Calculated properties

Compound & Space group & Case & experimental value & Functional & Remark & Result \\
\hline
(11-20) CdPb3Te4 surface & R-3m & film thickness 11.2 Å & - & DFT (r2SCAN) & - & electron affinity 4.0 eV \\
(100) MgYbGe surface & Pnma & film thickness 7.2 Å & - & DFT (r2SCAN) & - & work function 2.2 eV \\
TiNb2 & I4/mmm & neutral Nb-on-Ti antisite, 27-atom cell, Nb-rich & - & PET-MAD-S 1.6 (machine-learned potential) & - & formation energy -0.1 eV \\
Al3FeSi2 & Pbcn & Al-site Ga (10-fold site), 1/12 substitution & - & DFT (r2SCAN) & - & substitution energy 0.3 eV \\
Pt14CrMo & P4/mmm & neutral Pt monovacancy (site 3 of 5), 32-atom simulation cell, with respect to the elemental phases & - & DFT (r2SCAN) & - & formation energy 1.7 eV \\
(101) Cu2CoSc3 surface & P4/mmm & film thickness 9.0 Å & - & r²SCAN+rVV10 & - & density of states within about 0.2 eV of the Fermi level 0.783 states/eV per atom; spin polarisation near the Fermi level -0.71 %; largest spin moment on one atom 1.173 μB \\
(100) CuPtSc surface & I4mm & film thickness 8.4 Å & - & DFT (LDA) & doubtful: it includes the strain energy of another functional's geometry & surface energy 2.0 J/m2 \\
ordered In0.5Al0.5P & I-42d & - & In0.5Al0.5P (alloy, F-43m): smallest direct gap = 2.69 eV (film, 5 K) & vdW-DF-cx & - & calculated smallest direct gap 1.637 eV \\
ZnO & R3m & (11-20) surface, 4.8 Å film & ZnO (P63mc): electron affinity = 4.38 eV ((11-20) face) & DFT (PBEsol) & - & electron affinity 4.4 eV \\
(001) CrNaF6 surface & Fm-3m & film thickness 12.2 Å & - & hybrid DFT (HSE06) & - & net magnetic moment 0.1 μB/atom \\
PbCuK2N6O12 & Fmmm & neutral Pb antisite on the K site, 44-atom host supercell & - & HSEsol & - & net spin moment of the cell 1 μB; largest spin moment on one atom 0.659 μB \\
antifluorite dimagnesium germanide & - & Mg-site Ta, 1/32 substitution & - & hybrid DFT (HSE06) & doubtful: the moment doesn't fit the electron count, so bands are partly filled on this k-mesh & calculated gap between filled and empty levels 0.000 eV; net spin moment of the cell 2.25 μB; largest spin moment on one atom 1.038 μB \\